First-principles data

compound; symmetry; system; method; remark; result; experimental value
K2PbWF12; #65; -; DFT (LDA); -; "density 4.524 g/cm³; mean distance to the nearest neighbour 2.005 Å; lattice constant a 7.252 Å; lattice constant b 7.668 Å; lattice constant c 9.204 Å; mean distance from the Pb site to its 6 nearest neighbours 2.057 Å"; -
cubic perovskite SrTiO3; -; -; DFT-PBEsol; -; "shear modulus (Hill average) 117.5 GPa; Young's modulus (Hill average) 290.9 GPa; elastic constant C11 348.9 GPa; elastic constant C12 103.2 GPa; elastic constant C44 114.0 GPa; Poisson's ratio (Hill average) 0.238"; shear modulus = 112.8 GPa (pulse-echo ultrasonics at ambient conditions), Young's modulus = 285 GPa, C11 = 322 GPa (cubic perovskite, resonant ultrasound spectroscopy), C12 = 103 GPa (cubic perovskite, 298 K), C44 = 123.5 GPa (cubic perovskite, single crystal, 295 K), Poisson's ratio = 0.236
ordered Mg0.25Zn0.75O; #1; Cm order with 42% unlike pairs; RPBE; -; calculated band gap 1.35 eV; Mg0.25Zn0.75O (alloy, wurtzite, P63mc): band gap = 3.8 eV (film, 300 K, optical absorption)
Sn2Si3C4Ge; P3m1; -; DFT-PBEsol; -; density of states within about 0.2 eV of the Fermi level 0.160 states/eV per atom; -
BaTiO3; #20; +1.5% uniaxial strain along [001]; DFT-PBE; -; electron effective mass 0.90 electron masses; BaTiO3 (P4mm): electron mass = 6.5 m_e (n-type)
RuCo11; #25; -; DFT-PBE; -; "lattice constant a 2.521 Å; lattice constant b 12.16 Å; lattice constant c 4.368 Å; density 9.294 g/cm³; mean distance to the nearest neighbour 2.475 Å; shortest distance from Co to its first shell of neighbours 2.458 Å"; -
ScIn2P2Sb; #187; -; PBE+D3(BJ); -; formation energy 0.03 eV per atom; -
ordered In0.6Ga0.4As; #8; -; DFT-PBE; -; "shortest distance from As to its first shell of neighbours 2.488 Å; longest distance from As to its first shell of neighbours 2.687 Å"; -
Ti2CGe MAX phase; P63/mmc; -0.75% uniaxial strain along [0001]; LAK; doubtful; density of states at the Fermi level 0.356 states/eV per atom; -
TiNbN2; P4/mmm; -1% uniaxial strain along [110]; PET-MAD-S 1.6 (machine-learned potential); -; volume 10.1 Å³ per atom; -
PtCo2Ni; #156; -1.6% uniaxial strain along [1-100]; EAM (force field); -; "energy relative to the unstrained cell 1.341 meV/atom; uniaxial stress, positive in tension -2.262 GPa"; -
Pb2FeNbO6; P4/mmm; -; DFT-r2SCAN; -; "density of states within about 0.2 eV of the Fermi level 0.108 states/eV per atom; spin polarisation near the Fermi level -39.91 %; largest spin moment on one atom 4.034 μB"; PbFe0.5Nb0.5O3 (alloy, rhombohedral perovskite, R3): ordered moment = 0.8 μB (polycrystal, for Fe, 77 K, neutron diffraction)